DFT results

In the lab, PbTe (Fm-3m) shows a band gap of 0.31 eV (direct). r2SCANh gives rocksalt PbTe [Fm-3m] a computed bandgap of 1.4 eV.

Experiment gives CdS (P63mc) a volume of 25.12 Å³/atom (diffraction). vdW-DF3-opt2 predicts that wurtzite CdS has an average volume per atom of 25 Å3/atom.

B3LYP predicts that monoclinic SrHI3O9 [P2_1/c] has a computed direct band gap of 5.07 eV.

BLYP gives orthorhombic Ag2WO4 [Pnn2] (remark: the highest polar mode's) a zone-centre transverse optical phonon frequency of 841 cm⁻¹.

Measurements on ZrNiSn (F-43m) find a smallest direct gap of 1.0 eV (half-Heusler, single crystal, optical reflectivity with Kramers-Kronig analysis). hybrid DFT (HSE06) gives half-Heusler ZrNiSn a computed direct band gap of 1.23 eV.

vdW-DF2 gives C14 Laves phase NbFe2 [P6_3/mmc] a net spin moment of 0.3 μB per atom.

PBE+U gives NiSO4·H2O [C2/c] (remark: in its own antiferromagnetic order) a net spin moment of 0.0 μB per atom.

r2SCAN+rVV10, corrected for spin-orbit coupling gives Th3P4-type La3Te4 a ΔHf of -1.9 eV/atom.

When Er (P63/mmc) is measured, the ordered moment is 9 μB (hcp, for Er, neutron diffraction). rVV10 gives hcp Er (remark: 4f moments left out) an Er spin magnetic moment ms of 0.00 μB.

DFT (r2SCAN) predicts that beryllonite (NaBePO4) [P21/c] has a ΔHf of -2.7 eV/atom.

In the lab, BeSO4 (I-4) shows a formation enthalpy of -1205.2 kJ/mol (298 K). revTPSS predicts that α-BeSO4 has a ΔHf of -1.8 eV/atom.

When Pd3P2S8 (P-3m1) is measured, the optical gap is 2.2 eV (trigonal, approximate). optB88-vdW predicts that trigonal Pd3P2S8 [P-3m1] has a computed bandgap of 1.4 eV.